{"formula": "SnTe5(1 0 0) surface", "sg": "P2/m, monoclinic", "case": "film thickness 16.4 Å", "xc": "r2SCAN", "DOS within ~0.2 eV of EF [states/eV per atom]": 0.677}
{"formula": "Zr2PtGe2(1 0 0) surface", "sg": "P4/mbm, tetragonal", "case": "film thickness 9.8 Å", "xc": "optB88-vdW", "DOS within ~0.2 eV of EF [states/eV per atom]": 0.673}
{"formula": "Ag8Sb(1 1 0) surface", "sg": "I4/mmm, tetragonal", "case": "film thickness 12.3 Å", "xc": "r2SCAN+SOC", "DOS within ~0.2 eV of EF [states/eV per atom]": 0.307}
{"formula": "AuGa", "case": "film with its surfaces parallel to the (10-10) planes, thickness of about 10 Å, with substitution of the outermost Ga by In", "xc": "HSE06", "DOS within ~0.2 eV of EF [states/eV per atom]": 0.330}
{"formula": "FePd8", "sg": "I4/mmm, tetragonal", "xc": "r2SCAN", "DOS within ~0.2 eV of EF [states/eV per atom]": 0.785, "spin polarisation of the electronic states near the Fermi level [%]": -49.90, "maximum site-projected spin moment [μB]": 3.616}
{"formula": "TaVRuAl(1 1 0) surface", "sg": "F-43m, cubic", "case": "film thickness 4.4 Å", "xc": "v2-sregTM", "DOS within ~0.2 eV of EF [states/eV per atom]": 1.031, "spin polarisation of the electronic states near the Fermi level [%]": 21.26, "maximum site-projected spin moment [μB]": 1.961}
{"formula": "YGa3Al2(10-10) surface", "sg": "P-3m1, trigonal", "case": "film thickness 3.9 Å", "xc": "r2SCAN", "remark": "doubtful", "DOS within ~0.2 eV of EF [states/eV per atom]": 0.348}
{"formula": "Pt2Ag(10-10) surface", "sg": "P-3m1, trigonal", "case": "film thickness 11.9 Å", "xc": "HISS", "DOS within ~0.2 eV of EF [states/eV per atom]": 0.532}
{"formula": "RuNi4Al5(1 0 1) surface", "sg": "P4/mmm, tetragonal", "case": "film thickness 11.4 Å", "xc": "r2SCAN+rVV10", "DOS within ~0.2 eV of EF [states/eV per atom]": 0.549}
{"formula": "AgGeSeS2", "sg": "C2/m, monoclinic", "case": "2D sheet, 1-layer", "xc": "HSE06+D3(BJ)", "DOS within ~0.2 eV of EF [states/eV per atom]": 0.529}
{"formula": "Ta11Ru", "sg": "Immm", "case": "(001) surface, 13.7 Å film", "xc": "PBEsol", "DOS within ~0.2 eV of EF [states/eV per atom]": 1.083}
{"formula": "La5SiTe4", "sg": "I4/m, tetragonal", "xc": "PBEsol", "DOS within ~0.2 eV of EF [states/eV per atom]": 0.562}
{"formula": "SrMg2Pt(11-20) surface", "sg": "R3m, rhombohedral", "case": "film thickness 11.5 Å", "xc": "HSE06", "remark": "doubtful", "DOS within ~0.2 eV of EF [states/eV per atom]": 0.395}
{"formula": "CaCu8As4(1 0 1) surface", "sg": "I4/m, tetragonal", "case": "film thickness 7.1 Å", "xc": "r2SCAN", "DOS within ~0.2 eV of EF [states/eV per atom]": 0.415}
{"formula": "PdZnIn4", "sg": "P4/mmm, tetragonal", "xc": "r2SCAN+SOC", "DOS within ~0.2 eV of EF [states/eV per atom]": 0.338}
{"formula": "Ti2RuAl3(10-10) surface", "sg": "P63/mmc, hexagonal", "case": "film thickness 8.8 Å", "xc": "HISS+SOC", "DOS within ~0.2 eV of EF [states/eV per atom]": 0.619}
{"formula": "RhPtNiAl3", "sg": "P4mm", "case": "(110) surface, 8.3 Å film", "xc": "PBEsol", "DOS within ~0.2 eV of EF [states/eV per atom]": 0.475}
{"formula": "Zr4NbC4(0 0 1) surface", "sg": "I4/m, tetragonal", "case": "film thickness 9.3 Å", "xc": "r2SCAN+SOC", "DOS within ~0.2 eV of EF [states/eV per atom]": 0.414}
{"formula": "AgBi2F8(1 1 0) surface", "sg": "C2/m, monoclinic", "case": "film thickness 7.0 Å", "xc": "HSE06", "DOS within ~0.2 eV of EF [states/eV per atom]": 0.348}
{"formula": "CrB-type NdPt", "xc": "PBEsol", "DOS within ~0.2 eV of EF [states/eV per atom]": 2.623, "average vF [10⁵ m/s]": 1.175, "spin polarisation of the electronic states near the Fermi level [%]": 81.11, "maximum site-projected spin moment [μB]": 3.231, "measured": "ordered moment 2.34 μB (for Nd, give or take 0.2, at 4.2 K, by neutron diffraction, on a polycrystal)"}
{"formula": "NbRuAu(1 0 0) surface", "sg": "Cmcm, orthorhombic", "case": "film thickness 9.2 Å", "xc": "r2SCAN", "DOS within ~0.2 eV of EF [states/eV per atom]": 0.775}
{"formula": "Nb5Al3(1 0 1) surface", "sg": "I4/mcm, tetragonal", "case": "film thickness 6.8 Å", "xc": "vdW-DF3-opt2", "DOS within ~0.2 eV of EF [states/eV per atom]": 0.906}
{"formula": "Ni8SnAs2(0 0 1) surface", "sg": "P-1, triclinic", "case": "film thickness 12.0 Å", "xc": "r2SCAN", "DOS within ~0.2 eV of EF [states/eV per atom]": 0.745}
{"formula": "Ti3RhPt2", "case": "film with its surfaces parallel to the (110) planes, thickness ≈ 8 Å, indexed as {110} in the underlying tetragonal cell", "xc": "r2SCAN", "DOS within ~0.2 eV of EF [states/eV per atom]": 1.123}
{"formula": "AuInSb", "sg": "P3m1", "case": "(11-20) surface, 6.1 Å film", "xc": "SOGGA", "DOS within ~0.2 eV of EF [states/eV per atom]": 0.365}
{"formula": "Ba4InO", "case": "film with its surfaces parallel to the (001) planes, film thickness ~9 Å, plane indexed on the ordered lattice", "xc": "mBEEF", "DOS within ~0.2 eV of EF [states/eV per atom]": 1.080}
{"formula": "Pt4NiCu4", "case": "(001) film, about 7 Å thick (on the ordered crystal's own axes), with Au for the outermost Cu", "xc": "optPBE-vdW", "remark": "doubtful", "DOS within ~0.2 eV of EF [states/eV per atom]": 0.960}
{"formula": "Ti5WRu6", "case": "film with its surfaces parallel to the (001) planes, ≈13-Å-thick layer, film plane {110} in the underlying cubic frame, outermost Ru exchanged for Ir", "xc": "SG4", "DOS within ~0.2 eV of EF [states/eV per atom]": 0.467}
{"formula": "Fe3Co2(0 0 1) surface", "sg": "I4/mmm, tetragonal", "case": "film thickness 21.1 Å", "xc": "PBEsol", "DOS within ~0.2 eV of EF [states/eV per atom]": 0.859, "spin polarisation of the electronic states near the Fermi level [%]": -60.71, "maximum site-projected spin moment [μB]": 2.884}
{"formula": "SrPd4Si4(1 0 1) surface", "sg": "I4/m, tetragonal", "case": "film thickness 8.0 Å", "xc": "HSE06", "DOS within ~0.2 eV of EF [states/eV per atom]": 0.264}
{"formula": "Bi3TeSe3(0 1 0) surface", "sg": "P21/m, monoclinic", "case": "film thickness 6.1 Å", "xc": "r2SCAN", "DOS within ~0.2 eV of EF [states/eV per atom]": 0.281}
{"formula": "Lu2SnCl2", "sg": "P-3m1", "case": "sheet, 1 layer", "xc": "HSE06+D3(BJ)", "DOS within ~0.2 eV of EF [states/eV per atom]": 0.127}